First-principles data

| Formula | Symmetry | Case | Functional | Remark | Magnetization M [μ_B/atom] | measured |
|---|---|---|---|---|---|---|
| monoclinic HfTi2VN4 | Cm | using the HfZr2VN4 cell parameters | PBEsol | - | 0.00 | - |
| rhombohedral La2CoCrO6 | R-3 | - | PBEsol+U | - | 0.30 | - |
| MnGe4Te5 | I4 | - | HISS | not the ground state | 0.50 | - |
| RuZrVN2 | R3m | on the lattice of RuZrNbN2 | r2SCAN | - | 0.45 | - |
| orthorhombic Mn3B4 | Immm | - | rSCAN | - | 1.01 | - |
| triclinic Fe3As2O8 | P-1 | (001) biaxial strain, ε = -1% | PBEsol | - | 0.92 | - |
| tetragonal Fe4Pd3 | I4/mmm | using the Fe4Co3 cell parameters | PBEsol | - | 1.52 | - |
| Ti3PbO | Pm-3m | on the lattice of Ti3SnO | MS-B86bl | - | 0.64 | - |
| Fe2CoGe | F-43m | -2% biaxial strain in the (110) plane | r2SCAN | - | 1.43 | unstrained Fe2CoGe (F-43m): saturation moment per atom 1.25 μB (polycrystal, 5 K, SQUID magnetometry at 5 T) |
| BaAl2V2O8 | P-3 | - | HSE06 | - | 0.15 | - |
| Co3Ag2Cu2 | I4mm | - | LDA | - | 0.68 | - |
| tetragonal GdCu2P2 | I4/mmm | - | PBEsol | - | 1.38 | - |